{"compound": "TaNbP₂", "space_group": "Imm2", "method": "BLYP", "remark": "doubtful: it includes the strain energy of another functional's geometry", "formation enthalpy [eV/atom]": -0.79}
{"compound": "InAlAsBi", "space_group": "Pmm2", "method": "SCAN", "remark": "doubtful: it includes the strain energy of another functional's geometry", "formation enthalpy [eV/atom]": -0.17}
{"compound": "Ga₂AlP₃", "space_group": "Cm", "method": "MS2", "remark": "doubtful: it includes the strain energy of another functional's geometry", "formation enthalpy [eV/atom]": -0.53}
{"compound": "Pb₂ScTaO₆", "space_group": "P4/mmm", "method": "DFT (PBEsol)", "formation enthalpy [eV/atom]": -2.51}
{"compound": "ZnHgSeTe", "space_group": "R3m", "method": "optB86b-vdW", "remark": "doubtful: it includes the strain energy of another functional's geometry", "formation enthalpy [eV/atom]": -0.26}
{"compound": "Sb4S3Te3", "space_group": "R3m", "method": "PET-OMat-S (machine-learned potential)", "remark": "doubtful: it includes the strain energy of another functional's geometry", "formation enthalpy [eV/atom]": -0.15}
{"compound": "MnNi₃B₂C₂", "space_group": "P6̄m2", "method": "DFT-LDA", "formation enthalpy [eV/atom]": 0.24}
{"compound": "aphthitalite (K₃NaS₂O₈)", "method": "SevenNet-0+D3(BJ) (machine-learned potential)", "formation enthalpy [eV/atom]": -2.02}
{"compound": "LiAsBr₄", "space_group": "C2/m", "method": "vdW-DF-cx", "formation enthalpy [eV/atom]": -1.16}
{"compound": "MoSi₂C₃", "space_group": "P3m1", "method": "DFT-LDA", "formation enthalpy [eV/atom]": 0.11}
{"compound": "Ba₂MnFeO₆", "space_group": "P4/mmm", "method": "DFT (PBEsol)", "formation enthalpy [eV/atom]": -2.11}
{"compound": "ZrSi4C3Ge2", "space_group": "R3m", "method": "rev-vdW-DF2", "formation enthalpy [eV/atom]": 0.04}
{"compound": "CdZnSeTe", "space_group": "Pmm2", "method": "PBE+D3(BJ)", "formation enthalpy [eV/atom]": -0.53}
{"compound": "CuSnO₂", "space_group": "P4mm", "method": "DFT-LDA", "remark": "doubtful: it includes the strain energy of another functional's geometry", "formation enthalpy [eV/atom]": -0.98}
{"compound": "VHfTaS6", "space_group": "P3m1", "method": "PBE+D3(BJ)", "formation enthalpy [eV/atom]": -1.22}
{"compound": "Pb2InSbO6", "space_group": "P4/mmm", "method": "MACE-MPA-0 (machine-learned potential)", "formation enthalpy [eV/atom]": -1.40}
{"compound": "cryolite-type Na₃ScF₆", "method": "DFT (r2SCAN)", "formation enthalpy [eV/atom]": -3.51}
{"compound": "Cu2ClI", "space_group": "Amm2", "method": "DFT-LDA", "remark": "doubtful: it relaxed to a cell whose proportions differ from the given one's by over 8%", "formation enthalpy [eV/atom]": -0.18}
{"compound": "ZrTiO₄", "space_group": "P4̄m2", "method": "WC", "formation enthalpy [eV/atom]": -3.32, "observed": "ZrTiO4 (alloy, Pbcn): formation enthalpy = -2024 kJ/mol (298 K, oxide-melt solution calorimetry)"}
{"compound": "NiZnTe2", "space_group": "R3m", "method": "DFT (PBE)", "remark": "doubtful: it includes the strain energy of another functional's geometry", "formation enthalpy [eV/atom]": -0.15}
{"compound": "Ge₃Si₅", "space_group": "Pm", "method": "DFT (r2SCAN)", "remark": "doubtful: it includes the strain energy of another functional's geometry", "formation enthalpy [eV/atom]": 0.02}
{"compound": "NaPb", "space_group": "Pm-3m", "method": "PET-OMat-S (machine-learned potential)", "formation enthalpy [eV/atom]": -0.14, "observed": "NaPb (I41/acd): formation enthalpy = -45.9 kJ/mol (298 K)"}
{"compound": "HfAu₂", "space_group": "I4/mmm", "method": "DFT (PBEsol)", "formation enthalpy [eV/atom]": -0.62}
{"compound": "NaAgSn", "space_group": "P6₃/mmc", "method": "RPBE", "remark": "doubtful: it includes the strain energy of another functional's geometry", "formation enthalpy [eV/atom]": -0.10}
{"compound": "MnPtAgPb", "space_group": "F4̄3m", "method": "r²SCAN+rVV10", "remark": "doubtful: it includes the strain energy of another functional's geometry", "formation enthalpy [eV/atom]": -0.11}
{"compound": "Pd₈PI", "space_group": "P4̄", "method": "DFT (PBE)", "formation enthalpy [eV/atom]": -0.17}
{"compound": "Li2MnV3O8", "space_group": "R3m", "method": "DFT (PBEsol)", "formation enthalpy [eV/atom]": -2.28}
{"compound": "perovskite LuCrO₃", "method": "AM05", "remark": "not the ground state; doubtful: it includes the strain energy of another functional's geometry", "formation enthalpy [eV/atom]": -2.79}
{"compound": "Ca3Ru2O7", "space_group": "I4/mmm", "method": "DFT (PBEsol)", "formation enthalpy [eV/atom]": -2.03}
{"compound": "NaMgPt₄", "space_group": "P6̄", "method": "SevenNet-0 (machine-learned potential)", "formation enthalpy [eV/atom]": -0.38}
{"compound": "CdZnSe₂", "space_group": "P3m1", "method": "DFT (r2SCAN)", "formation enthalpy [eV/atom]": -0.77}
{"compound": "Ti₄In₂CN", "space_group": "P3̄m1", "method": "DFT (PBE)", "remark": "doubtful: it includes the strain energy of another functional's geometry", "formation enthalpy [eV/atom]": -0.91}